Compound & Symmetry & Case & lab value & Method & Atomic volume [Å³ per atom] \\
\hline
Ca$_{3}$SiO$_{5}$ & P$\bar{4}$3m & - & Ca3SiO5 (Cm): volume = 13.36 Å³/atom (diffraction) & r²SCAN+D4 & 13 \\
Cu$_{2}$Te & P4$_{3}$2$_{1}$2 & - & - & r²SCAN & 19 \\
TiCu2Al & P4/mmm & - & TiCu2Al (Fm-3m): volume = 13.66 Å³/atom (diffraction) & PBEsol & 14 \\
Al$_{4}$AuAg$_{3}$ & P4/mmm & - & - & PBEsol & 16 \\
AgPd$_{4}$Sr & F$\bar{4}$3m & - & - & BLYP & 20 \\
SnCu$_{2}$MgSe$_{3}$Te & Cm & - & - & r²SCAN & 25 \\
Ba$_{2}$Zn$_{2}$SiPb & P$\bar{6}$m2 & - & - & mBEEF & 31 \\
ScAsS$_{3}$Se & P1 & - & - & r²SCAN & 25 \\
La3YO6 & Cm & - & - & r²SCAN & 16 \\
SrPdF6 & Fm-3m & - & - & SevenNet-0 (machine-learned potential) & 21 \\
NbHf & Fd$\bar{3}$m & - & - & MS0 & 19 \\
Cd$_{4}$ZnBeSe$_{6}$ & Cm & - & - & MS0 & 25 \\
InAl$_{3}$GaBAs$_{6}$ & Cm & - & - & HSE06 & 22 \\
In$_{3}$Ni$_{2}$ZnMg$_{3}$ & P$\bar{6}$2m & - & - & r²SCAN & 17 \\
cadmoselite (CdSe) & - & uniaxial strain ε = +0.75% along [11$\bar{2}$0] & unstrained CdSe (P63mc): volume = 28.05 Å³/atom (diffraction) & r²SCAN & 29 \\
Ru$_{3}$TaB & Pm$\bar{3}$m & - & - & LDA & 13 \\
WHf$_{5}$ & P4/mmm & - & - & PET-OMat-S (machine-learned potential) & 21 \\
Ga-III & - & - & Ga (Cmcm): volume = 18.68 Å³/atom (257 K, diffraction) & LDA & 17 \\
Ni2AuGa & Fm-3m & - & - & r²SCAN & 13 \\
Al$_{2}$PtNi & P4/mmm & uniaxial strain ε = -1.6% along [001] & - & PBEsol & 13 \\
ordered Cd$_{0.5}$Mg$_{0.5}$Se$_{0.5}$Te$_{0.5}$ & I2$_{1}$2$_{1}$2$_{1}$ & - & - & r²SCAN & 31 \\
ordered Hf$_{0.5}$Zr$_{0.5}$Br$_{4}$ & P2 & - & - & HSE06+D3 & 35 \\
Sn$_{3}$TiSe$_{8}$ & P2/m & uniaxial strain ε = +1.2% along [100] & - & rVV10 & 26 \\
Ba$_{3}$Sb$_{2}$O$_{8}$ & R$\bar{3}$m & (0001)-plane biaxial strain: +2.4% & - & PBEsol+D3 & 17 \\